First-principles data

At the r²SCAN+rVV10 level, BaCdS2 (Pnma, no. 62) shows a volume of 26 Å³ per atom. Experimentally, BaCdS2 (Pnma) has a volume of 26.38 Å³/atom (diffraction).

According to r²SCAN, RhCu2Au (P4/mmm) has a mean Bader charge (Rh) of -0.23 e, a mean Bader charge (Cu) of 0.27 e and a mean Bader charge (Au) of -0.31 e.

According to r²SCAN+rVV10 shifted to the HSE06 gap, C19H13BrO (P-1, no. 2) has an onset of direct absorption at 1 per μm of 3.04 eV, a calculated onset above band gap of 0.05 eV, an onset of direct absorption at 10 per μm of 3.10 eV, a direct absorption at 589 nm of 0.00 per μm and an efficiency of an ideal solar cell 0.5 μm thick by direct absorption of 4.1 %.

At the r²SCAN level, Y5Sn4 (P6_3/mcm, no. 193) shows a states at the Fermi level of 0.55 per eV per atom.

At the r²SCAN level, TiPdSb (P-62m, no. 189) shows a sizes of spin moments (with spin-orbit coupling, Ti) of 1.01 μB.

At the r²SCAN+rVV10 level, C15H24CrN3 (R3, no. 146) shows an electrons per atom (filled shells, N 2p) of 3.3, a band centre from the valence band top (filled shells, N 2p) of -5.06 eV, an electrons per atom (filled shells, H 1s) of 0.7, a band centre from the valence band top (filled shells, H 1s) of -5.93 eV, an electrons per atom (filled shells, Cr 3d) of 4.4 and a band centre from the valence band top (filled shells, Cr 3d) of -1.47 eV.

According to r²SCAN+rVV10, UO2(H2AsO4)2·H2O (C2/c) has a shear modulus of 18.7 GPa, a Young's modulus of 47.7 GPa, a Poisson ratio of 0.28, a density of 4.53 g/cm³, a hydrostatic bulk modulus of 35.0 GPa and a universal anisotropy index of 1.4.

At the r²SCAN level, K2TaF7 (Pnma, no. 62) shows an electron mass (along b) of 8.7 m_e and an electron mass (along a) of 34 m_e.

At the r²SCAN level, RaSrLuBiO6 (Pc, no. 7) shows a mean Bader basin volume (Ra) of 24.9 Å³, a mean Bader basin volume (Sr) of 17.6 Å³, a mean Bader basin volume (Lu) of 11.5 Å³, a mean Bader basin volume (Bi) of 12.3 Å³ and a mean Bader basin volume (O) of 14.5 Å³.

According to r²SCAN, Y2PdZn4Ga3 (P-4m2, no. 115) has an interband ε2 (3 eV) of 13 and an interband ε2 (5 eV) of 8.1.

According to r²SCAN, Sc2PdAl (P4/mmm) has a states at the Fermi level of 0.41 per eV per atom.

At the r²SCAN level, C15 PuAl2 shows a colour CIELAB (L*) of 78, a colour CIELAB (a*) of 4, a colour CIELAB (b*) of -2 and a colour CIELAB (C*) of 4.